Simulation summary

Q: What does DFT (PBEsol) give for rocksalt lanthanum phosphide?
A: The formation energy is -1.6 eV/atom.
As measured, it has a formation enthalpy of -72.2 kcal/mol, or -1.57 eV/atom (NaCl type).

Task: estimate the DFT (PBE) result for InAl$_{2}$N$_{3}$ [P6$_{3}$mc, #186].
Answer: hole mass (harmonic mean over directions) 0.720 m_e

Q: What does HSE06@PBE give for a sheet of SnGeS2Se2 (-2% uniaxial strain along a shortest lattice vector)?
A: The computed smallest direct gap is 1.016 eV.

Q: What does DFT-LDA give for ordered W$_{0.25}$Mo$_{0.75}$Te$_{2}$ [P$\bar{6}$m2, #187] (-3% strain along the [11$\bar{2}$0] axis, no transverse cell relaxation)?
A: The computed smallest direct gap is 0.957 eV.

Q: What does GW (G0W0@PBE) give for WMoS$_{2}$Se$_{2}$ [P3m1, #156] (at p = 2 GPa)?
A: The computed smallest direct gap is 1.657 eV.
Experiment gives WMoS2Se2 (alloy, P63/mmc) an optical gap of 1.74 eV (nanostructure, UV-Vis absorbance).

Q: What does r2SCAN meta-GGA give for W$_{8}$CoPtSi$_{2}$ [P422, #89]?
A: The density of states within about 0.4 eV of the Fermi level is 0.461 states/eV per atom.

Q: What does DFT-LDA give for InBN$_{2}$ [P$\bar{6}$m2, #187]?
A: The lowest optical phonon at the zone centre (negative if imaginary) is -304.3 cm⁻¹.

Task: estimate the DFT-LDA result for SiGe [Imm2].
Answer: bulk modulus 86 GPa